When a freestanding sheet of HgSnSe<sub>3</sub> (#156) (2-layer) is calculated with PBE+D3(BJ) (remark: doubtful), the E<sub>vac</sub> − E<sub>F</sub> is 5.90 eV.
When a (110)-oriented film of TaNi<sub>2</sub> (approximately 11 Å thick, with Fe on the outermost Ni sites) is calculated with LDA, the E<sub>vac</sub> − E<sub>F</sub> is 5.21 eV.
We ran PBEsol+D3(BJ) on a (010)-oriented film of Zn<sub>2</sub>Al<sub>3</sub> (thickness ≈ 14 Å, indexed as {110} in the underlying cubic cell) and found that its E<sub>vac</sub> − E<sub>F</sub> is 4.07 eV.
We ran revPBE on hcp Lu(0001) surface (10.9-Å-thick slab) and found that its E<sub>vac</sub> − E<sub>F</sub> is 3.09 eV. Measurements on Lu (P63/mmc) find a work function of 3.3 eV (experimental value quoted from Michaelson's 1977 compilation).
When Cu3Au-type NaPb<sub>3</sub>(111) surface (11.2-Å-thick slab) is calculated with revPBE+D3(BJ), the E<sub>vac</sub> − E<sub>F</sub> is 3.42 eV.
When MoSi2-type FeAl<sub>2</sub>(100) surface (8.9-Å-thick slab) is calculated with LDA (remark: doubtful), the E<sub>vac</sub> − E<sub>F</sub> is 4.20 eV.
When SrSi<sub>2</sub>(001) surface (#213) (4.9-Å-thick slab) is calculated with revPBE, the E<sub>vac</sub> − E<sub>F</sub> is 3.17 eV.
We ran PBE+D3(BJ) on a freestanding sheet of HfVS<sub>4</sub> (#10) (2-layer) and found that its E<sub>vac</sub> − E<sub>F</sub> is 5.82 eV.
When YAl<sub>2</sub>Si<sub>2</sub>(11-20) surface (#164) (8.4-Å-thick slab) is calculated with r²SCAN+SOC, the E<sub>vac</sub> − E<sub>F</sub> is 4.02 eV.
We ran PBEsol on a freestanding sheet of ZrTaS<sub>4</sub> and found that its E<sub>vac</sub> − E<sub>F</sub> is 5.26 eV.
When ordered Hf<sub>0.5</sub>Ti<sub>0.5</sub>Ge(010) surface (#38) (5.7-Å-thick slab) is calculated with vdW-DF2, the E<sub>vac</sub> − E<sub>F</sub> is 4.00 eV.
When the (110) surface of Ru2CoPtAl4 (P4/mmm) (4.2 Å film) is calculated with PBEsol, the E<sub>vac</sub> − E<sub>F</sub> is 4.84 eV.
We ran PBEsol on PtSeTe(11-20) surface (#156) (9.8-Å-thick slab) and found that its E<sub>vac</sub> − E<sub>F</sub> is 4.75 eV.
When ZrNiGe<sub>2</sub>(100) surface (#31) (5.9-Å-thick slab) is calculated with vdW-DF-cx, the E<sub>vac</sub> − E<sub>F</sub> is 4.03 eV.
We ran r2SCAN on a (001) slab of lautite (CuAsS) (10.7-Å-thick slab) and found that its E<sub>vac</sub> − E<sub>F</sub> is 4.99 eV.
We ran r2SCAN on Mn(110) surface (#225) (13.5-Å-thick slab) (remark: doubtful) and found that its E<sub>vac</sub> − E<sub>F</sub> is 4.44 eV. In the lab, Mn (I-43m) shows a work function of 3.83 eV (average of many determinations).
We ran PBE on HfZr<sub>2</sub>CN<sub>2</sub>(010) surface (#71) (9.2-Å-thick slab) and found that its E<sub>vac</sub> − E<sub>F</sub> is 2.49 eV.
We ran PBE on RhCo(11-20) surface (#166) (4.0-Å-thick slab) and found that its E<sub>vac</sub> − E<sub>F</sub> is 4.34 eV.
When PdNiSi<sub>2</sub>(110) surface (#25) (11.4-Å-thick slab) is calculated with r2SCAN (remark: doubtful), the E<sub>vac</sub> − E<sub>F</sub> is 4.80 eV.
We ran r2SCAN on a (110)-oriented film of CoNiSi<sub>2</sub> (thickness ≈ 9 Å, indexed as {110} in the underlying tetragonal cell, Au substituted for the outermost Co) and found that its E<sub>vac</sub> − E<sub>F</sub> is 4.83 eV.
We ran PBEsol+D3(BJ) on Ag<sub>2</sub>CuSn(010) surface (#11) (9.3-Å-thick slab) and found that its E<sub>vac</sub> − E<sub>F</sub> is 4.59 eV.
We ran PBE on Fe<sub>2</sub>Si(10-10) surface (#164) (10.2-Å-thick slab) and found that its E<sub>vac</sub> − E<sub>F</sub> is 4.60 eV.
When ordered W<sub>0.25</sub>Mo<sub>0.75</sub>(0001) surface (#166) (4.6-Å-thick slab) is calculated with PBE, the E<sub>vac</sub> − E<sub>F</sub> is 3.90 eV.
When the (001) surface of MoSi2-type Au2Al (I4/mmm) (17.5 Å film) is calculated with PBEsol, the E<sub>vac</sub> − E<sub>F</sub> is 4.96 eV.
We ran PBE on D019 Ni<sub>3</sub>Sn(0001) surface (4.2-Å-thick slab) and found that its E<sub>vac</sub> − E<sub>F</sub> is 4.49 eV.
We ran PBE on FeCoB<sub>2</sub>(010) surface (#38) (5.7-Å-thick slab) and found that its E<sub>vac</sub> − E<sub>F</sub> is 4.73 eV.
When rock-salt EuO(001) surface (5.1-Å-thick slab) is calculated with HSEsol (remark: doubtful: this k-mesh is coarse for a metal), the E<sub>vac</sub> − E<sub>F</sub> is 2.08 eV. In experiments on EuO (Fm-3m), the work function is 2 eV.
When the (0001) surface of Ti (P6/mmm) (12.1 Å film) is calculated with r2SCAN, the E<sub>vac</sub> − E<sub>F</sub> is 3.34 eV. Measurements on Ti (hcp, P63/mmc) find a work function of 4.45 eV ((0001) face).
We ran PBEsol on Al<sub>2</sub>Ru(110) surface (#225) (6.1-Å-thick slab) and found that its E<sub>vac</sub> − E<sub>F</sub> is 4.50 eV.
We ran optB86b-vdW on a freestanding sheet of ordered W<sub>0.5</sub>Mo<sub>0.5</sub>Te<sub>2</sub> (#31) (3-layer) (remark: doubtful) and found that its E<sub>vac</sub> − E<sub>F</sub> is 4.60 eV.
We ran PBE+D3 on a Sb-on-Te substitution (SbTe) in a sheet of GaTe (1/18 substitution) and found that its E<sub>vac</sub> − E<sub>F</sub> is 5.00 eV.
When TaWN<sub>2</sub>(11-20) surface (#187) (4.3-Å-thick slab) is calculated with rev-vdW-DF2, the E<sub>vac</sub> − E<sub>F</sub> is 4.30 eV.